First-principles data

crystal	symmetry	case	theory	result	expt.
CoGaMnRh	F-43m, #216	-	HSE06	magnetization M 1.3 μB/atom	CoGaMnRh (alloy, Fm-3m): saturation moment per atom 0.8475 μB (5 K, SQUID magnetometry)
LaLu2TaO7	Cmcm	Ti substituting for Ta, 1 in 4	r2SCAN	substitution energy E_sub 2.3 eV	-